Computed values

[DFT-PBE] HfC (hafnium(IV) carbide) (P6_3mc, No. 186), -0.5% (0001) biaxial strain: V/N = 15.7 Å3/atom
[DFT-PBEsol] VN (vanadium(III) nitride) (P6_3mc, No. 186): V/N = 10.4 Å3/atom [measured: VN (Fm-3m): volume = 8.82 Å³/atom (293 K, diffraction)]
[Tersoff (force field)] Ge2Si (C2/m), at 2 GPa: V/N = 21.2 Å3/atom
[PET-MAD-S 1.6+D3(BJ) (machine-learned potential)] marcasite-type RuSb2 (Pnnm), +1.2% biaxial strain in the (001) plane: V/N = 21.6 Å3/atom [measured: unstrained RuSb2 (Pnnm): volume = 21.05 Å³/atom (diffraction)]
[DFT-PBEsol] Hf3Zr (Pmm2, No. 25): V/N = 21.8 Å3/atom
[MACE-MPA-0 (machine-learned potential)] ZrTa2C3 (P-3m1, No. 164): V/N = 11.7 Å3/atom
[DFT-PBEsol] BaMnSb2 (I4/mmm, No. 139), P = 8 GPa: V/N = 25.0 Å3/atom [measured: BaMnSb2 (I4/mmm) at ambient pressure: volume = 31.22 Å³/atom (diffraction)]
[rVV10] Si4GeSn3 (P2, No. 3): V/N = 26.6 Å3/atom